HSE gives YPd2 in #227 a density of states within about 0.2 eV of the Fermi level of 0.288 states/eV per atom. rev-vdW-DF2 gives Sn2SeTe in Cm a volume of 29.9 Å³/atom. OFR2 predicts that SrAuNi4 in P-6m2 has a net magnetic moment of 0.30 μB/atom. GGA-PBEsol gives HgGaAlSe3Te in P1 an elastic Debye temperature of 199.5 K. r²SCAN+rVV10 predicts that Zr5Ge in #189 has a formation energy of -0.20 eV/atom. HSE predicts that NbRu5NiAl5 in #119 has a formation energy of -0.88 eV/atom. PET-OMAD-S (machine-learned potential) gives SrCa2In2As4 in #1 (P1 order) a volume of 28.0 Å³/atom. GGA-PBEsol predicts that alpha-TiCr2 has a density of 6.489 g/cm³, a mean distance to the nearest neighbour of 2.533 Å, a lattice constant a of 6.774 Å and a mean distance from the Cr site to its 6 nearest neighbours of 2.395 Å. Experiment gives TiCr2 (Fd-3m) a = 6.943 Å. r²SCAN+rVV10 predicts that Hf5PbSe8 in #12 (+2% biaxial strain in the (100) plane) has a longest distance from Se to its first shell of neighbours of 3.089 Å and a strain normal to the (100) plane of -1.597 %. r²SCAN predicts that Ca2TaPt4Si3 in P-4m2 has a bulk modulus of 143 GPa. HSE gives RhCoRu2Ni2 in #8 (at 16 GPa) (remark: doubtful: the cell isn't fully relaxed) a computed band gap of 0.00 eV. r²SCAN predicts that BeSc2SiN4 in #121 (on the lattice of BeAl2SiN4) has a hole mass (harmonic mean over directions) of 1.300 m_e, an elastic constant C11 of 346.6 GPa, an elastic constant C12 of 312.5 GPa, an elastic constant C13 of 320.5 GPa and an elastic constant C33 of 372.8 GPa.